First-principles data

At the PET-OMat-S (machine-learned potential) level, PtNi<sub>3</sub>GeSi (P3m1, trigonal) shows a G<sub>Hill</sub> of 32.36 GPa, a Young's modulus (Voigt–Reuss–Hill average) of 90.55 GPa, a C<sub>11</sub> of 255.1 GPa, a C<sub>12</sub> of 194.0 GPa, a C<sub>13</sub> of 132.7 GPa and a C<sub>33</sub> of 126.9 GPa.
At the PET-OMat-S (machine-learned potential) level, HfTiGe<sub>2</sub>Si<sub>2</sub> (F222, orthorhombic) shows a G<sub>Hill</sub> of 83.86 GPa and a Young's modulus (Voigt–Reuss–Hill average) of 204.3 GPa.
At the PET-OMat-S (machine-learned potential) level, magnesium germanium nitride (R3m, rhombohedral) shows a G<sub>Hill</sub> of 69.96 GPa, a Young's modulus (Voigt–Reuss–Hill average) of 176.9 GPa, a C<sub>11</sub> of 239.1 GPa, a C<sub>12</sub> of 84.03 GPa, a C<sub>13</sub> of 49.20 GPa and a C<sub>33</sub> of 283.9 GPa.
At the PBEsol+D3(BJ) level, LaAgF<sub>4</sub> (R-3m, rhombohedral) shows a G<sub>Hill</sub> of 23.16 GPa, a Young's modulus (Voigt–Reuss–Hill average) of 62.69 GPa, a C<sub>11</sub> of 137.2 GPa, a C<sub>12</sub> of 64.98 GPa and a C<sub>13</sub> of 52.60 GPa.
According to Stillinger-Weber (force field), Cd<sub>3</sub>ZnHgSeTe<sub>4</sub> (C222, orthorhombic) has a G<sub>Hill</sub> of 20.47 GPa, a Young's modulus (Voigt–Reuss–Hill average) of 53.56 GPa, a highest zone-center phonon frequency of the computed cell of 252.4 cm-1, a ΔE<sub>mix</sub> vs. I-4m2 Cd<sub>3</sub>Hg<sub>2</sub>SeTe<sub>4</sub> and I-4m2 Cd<sub>3</sub>Zn<sub>2</sub>SeTe<sub>4</sub> of 1.057 meV per atom, an isotropic Poisson ratio (VRH) of 0.308 and a longitudinal wave velocity of the polycrystalline aggregate of 3.424 km s⁻¹.
At the MACE-MPA-0+D3(BJ) (machine-learned potential) level, MgSiO3 (C2/m) shows a G<sub>Hill</sub> of 66.43 GPa, a Young's modulus (Voigt–Reuss–Hill average) of 177.7 GPa, an isotropic Poisson ratio (VRH) of 0.337, a longitudinal wave velocity of the polycrystalline aggregate of 8.648 km s⁻¹, a transverse sound velocity v<sub>t</sub> of the polycrystalline aggregate of 4.285 km s⁻¹ and an elastic Debye temperature θ<sub>D</sub> of 683.0 K. Experimentally, MgSiO3 (Pbca) has a Poisson's ratio of 0.215 (295 K, Voigt-Reuss-Hill average of measured elastic constants). Experimentally, MgSiO3 (perovskite, Pnma) has a shear modulus of 185 GPa (298 K), a longitudinal speed of sound of 10.93 km/s (isotropic aggregate value) and a transverse speed of sound of 6.69 km/s (298 K). Experimentally, MgSiO3 (phase not stated) has a Young's modulus of 90 GPa (ceramic) and a Debye temperature of 710 K.
At the PET-MAD-S 1.6 (machine-learned potential) level, SnSi<sub>5</sub> (I-4m2, tetragonal) shows a G<sub>Hill</sub> of 45.49 GPa, a Young's modulus (Voigt–Reuss–Hill average) of 114.0 GPa, a C<sub>11</sub> of 142.0 GPa, a C<sub>12</sub> of 33.44 GPa, a C<sub>13</sub> of 54.56 GPa and a C<sub>33</sub> of 123.4 GPa.
At the SevenNet-l3i5 (machine-learned potential) level, Th<sub>4</sub>As<sub>3</sub>PTe<sub>4</sub> (I-42m, tetragonal) shows a G<sub>Hill</sub> of 23.02 GPa, a Young's modulus (Voigt–Reuss–Hill average) of 62.20 GPa, a highest zone-center phonon frequency of the computed cell of 238.9 cm-1, an isotropic Poisson ratio (VRH) of 0.351, a longitudinal wave velocity of the polycrystalline aggregate of 3.415 km s⁻¹ and a transverse sound velocity v<sub>t</sub> of the polycrystalline aggregate of 1.637 km s⁻¹.